Simulation summary

At the PET-OMat-S (machine-learned potential) level, WMoNi5Ir (No. 38) shows a lowest optical phonon at the zone centre (negative if imaginary) of 101.1 cm⁻¹. According to WC, Y3TaO7 (No. 67) (remark: doubtful: it includes the strain energy of another functional's geometry) has an energy relative to the C2221 structure of 232.4 meV/atom. At the PET-MAD-S 1.6 (machine-learned potential) level, GaAlN2 (No. 160) (+1% biaxial strain in the (0001) plane) (remark: without LO-TO splitting) shows a highest zone-center phonon of 715 cm⁻¹. At the DFT (r2SCAN) level, CoNi3Cu2Sn6 (No. 164) shows a formation energy of -0.08 eV per atom. According to SevenNet-0 (machine-learned potential), Na5LiF6 (No. 164) has a shear modulus (Hill average) of 25.71 GPa, a Young's modulus (Hill average) of 65.88 GPa, an elastic constant C11 of 80.87 GPa, an elastic constant C12 of 37.77 GPa, an elastic constant C13 of 31.45 GPa and an elastic constant C33 of 88.20 GPa. At the DFT (PBEsol) level, TiMoGe2Si2 (No. 5) (-1.2% biaxial strain in the (100) plane) shows a density of states within about 0.2 eV of the Fermi level of 0.462 states/eV per atom, an energy relative to the unstrained cell of 4.944 meV/atom and a mean in-plane stress, positive in tension of -4.394 GPa. At the r2SCAN+rVV10 level, HfZrSiPd (Pm) (on the lattice of HfZrSiGe) shows a density of states within about 0.2 eV of the Fermi level of 0.705 states/eV per atom. According to RPBE, TiNbAlC (No. 164) (+1.5% biaxial strain in the (0001) plane, other dimensions held) has a density of states within about 0.2 eV of the Fermi level of 0.323 states/eV per atom. At the rSCAN level, AuSbSSe (R3m) (at 3 GPa) shows an electron effective mass of 0.25 electron masses. At the GLLB-SC level, GeSn2N4 (No. 6) (remark: doubtful) shows a hole mass (harmonic mean over directions) of 1.954 m_e. According to HSE06@PBE, SnSiO4 (No. 216) has a calculated band gap of 4.94 eV. At the DFT (PBEsol) level, BaPbTi2O6 (Pmm2) (+3% biaxial strain in the (001) plane, other dimensions held) shows a mean distance to the nearest neighbour of 2.059 Å, a shortest distance from Ba to its first shell of neighbours of 2.798 Å and a longest distance from Ba to its first shell of neighbours of 3.004 Å. At the PET-OMAD-S (machine-learned potential) level, ZrSi2N4 (No. 11) shows a formation energy of -1.24 eV per atom. At the LAK level, MgZn4Se5 (No. 160) (remark: doubtful: it includes the strain energy of another functional's geometry) shows a formation energy of -1.00 eV per atom. Experimentally, BN (hexagonal (h-BN), P63/mmc) has a smallest direct gap of 6.4 eV (film, 300 K, photocurrent spectroscopy). According to GW (G0W0 from PBE), cubic BN has a calculated smallest direct gap of 10.98 eV. Experimentally, unstrained FeSbO4 (rutile, P42/mnm) has a density of 6 g/cm³ (powder). According to DFT (r2SCAN), FeSbO4 (No. 65) (+1.2% uniaxial strain along [010]) has a lattice constant a of 6.457 Å, a lattice constant b of 6.775 Å, a lattice constant c of 3.072 Å, a density of 5.970 g/cm³, a mean distance to the nearest neighbour of 1.984 Å and a shortest distance from Sb to its first shell of neighbours of 1.964 Å. At the DFT (PBEsol) level, KSc2AgO4 (No. 12) (+3% uniaxial strain along [100]) shows an energy relative to the unstrained cell of 0.761 meV/atom and a uniaxial stress, positive in tension of 0.840 GPa. According to PET-OMat-S (machine-learned potential), Pb3GeSn2 (No. 156) (at 6 GPa) has a volume of 32.9 Å³ per atom. At the DFT (PBEsol) level, MnNiP (No. 189) (+1.6% biaxial strain in the (11-20) plane) shows a lattice constant a of 5.831 Å, a lattice constant c of 3.458 Å, a density of 7.183 g/cm³, a mean distance to the nearest neighbour of 2.229 Å, a shortest distance from Mn to its first shell of neighbours of 2.287 Å and a longest distance from Mn to its first shell of neighbours of 2.679 Å. At the MACE-MPA-0 (machine-learned potential) level, NaLiNi2O4 (P2/m) (remark: without LO-TO splitting) shows a highest zone-center phonon of 473 cm⁻¹. According to DFT (r2SCAN), Sr2TiNbO6 (No. 123) (remark: doubtful: it includes the strain energy of another functional's geometry) has a formation energy of -3.26 eV per atom. According to DFT (r2SCAN), Ru3Ni (No. 187) (+3% biaxial strain in the (0001) plane) (remark: without LO-TO splitting) has a highest zone-center phonon of 278 cm⁻¹. According to LAK, Hf3TiO8 (No. 121) has a volume of 11.1 Å³ per atom. At the DFT (r2SCAN) level, LaLuAl2O6 (P-3m1) (+2.25% biaxial strain in the (11-20) plane) shows a calculated smallest direct gap of 4.277 eV. At the rev-vdW-DF2 level, Sb4SeS (P-3m1) (remark: doubtful) shows a density of states within about 0.4 eV of the Fermi level of 0.457 states/eV per atom. At the r2SCAN+D4 level, a sheet of In2SeS (+2.4% biaxial strain in its plane) (remark: doubtful) shows an electron affinity of 4.53 eV. At the RPBE level, TaSiC2 (No. 156) (P3m1 order with 25% unlike pairs) (remark: doubtful: it includes the strain energy of another functional's geometry) shows an energy relative to the P63mc order of -87.65 meV/atom. At the PBE0@PBE level, Sn3GeS2Se6 (No. 164) shows a calculated band gap of 1.24 eV. According to DFT (PBE), HfMoO5 (Pm) (+3% uniaxial strain along [100], other dimensions held) (remark: doubtful) has an electron effective mass of 0.73 electron masses. At the MACE-MPA-0+D3(BJ) (machine-learned potential) level, HfZr3O8 (No. 1) (-1.5% biaxial strain in the (001) plane) shows a volume of 11.8 Å³ per atom. At the DFT (PBE) level, CdZnSeS (No. 25) (-3% biaxial strain in the (001) plane, other dimensions held) (remark: doubtful) shows a mean electronic relative permittivity of 6.804. At the DFT (PBEsol) level, Ag3Cu3Sn2 (Pmm2) (+0.75% biaxial strain in the (001) plane) shows a lattice constant a of 4.524 Å, a lattice constant b of 5.844 Å, a lattice constant c of 4.903 Å, a density of 9.628 g/cm³, a mean distance to the nearest neighbour of 2.733 Å and a shortest distance from Cu to its first shell of neighbours of 2.701 Å.